First-principles data

B2 TmAu
functional: LAK
formation energy from the elements: -0.8 eV/atom

Eu9MgB20O41S2 in #176
functional: r2SCANh
formation energy from the elements: -2.9 eV/atom

cesium copper sulfide CsCuS6 in #2
functional: r2SCANh
formation energy from the elements: -0.4 eV/atom

ThCr2Si2-type BaPd2As2 in I4/mmm
functional: revPBE+D3
formation energy from the elements: -0.7 eV/atom

cubic Laves phase HfCo2
functional: revPBE
formation energy from the elements: -0.3 eV/atom
experiment: formation enthalpy -118.2 kJ/mol, or -0.4084 eV/atom (298 K, direct synthesis calorimetry)

vanadium oxide V6O13 in #12
functional: revPBE+D3
formation energy from the elements: -2.2 eV/atom
experiment: formation enthalpy -1062 kcal/mol, or -2.424 eV/atom (298 K)

alpha-BiB3O6 in #5
functional: r2SCAN, corrected for spin-orbit coupling
formation energy from the elements: -2.2 eV/atom

sphene (CaTiSiO5) in #15
functional: revPBE
formation energy from the elements: -2.9 eV/atom
experiment: CaTiSiO5 (P21/c): formation enthalpy -2602.2 kJ/mol (298 K)

ferroelectric SrBi2Nb2O9
functional: vdW-DF-cx
formation energy from the elements: -2.4 eV/atom

scacchite (MnCl2) in R-3m
functional: r2SCANh
formation energy from the elements: -1.7 eV/atom
experiment: formation enthalpy -482.3 kJ/mol (298 K)

fluorite CeO2
functional: HSEsol
formation energy from the elements: -3.6 eV/atom
experiment: formation enthalpy -260.2 kcal/mol (fluorite, 298 K)

erbium bismuth tungsten oxide ErBiW2O9 in #62
functional: LDA
formation energy from the elements: -2.6 eV/atom